compound, space group, system, method, remark, top zone-centre optical mode [cm-1], measured
rutile germanium dioxide, -, at a pressure of 5 GPa, PBEsol, without LO-TO splitting, 844, "GeO2 (rutile-type, P42/mnm) at ambient pressure: highest zone-centre phonon 873 cm⁻¹ (300 K, micro-Raman spectroscopy)"
NbO10Ta2V, "Amm2, No. 38", -, PET-MAD-S 1.6 (machine-learned potential), without LO-TO splitting, 1014, -
GeOP2Si, "Cc, No. 9", -, SevenNet-l3i5 (machine-learned potential), without LO-TO splitting, 747, -
AlGaSb2, P-4m2, -, LDA, without LO-TO splitting, 334, -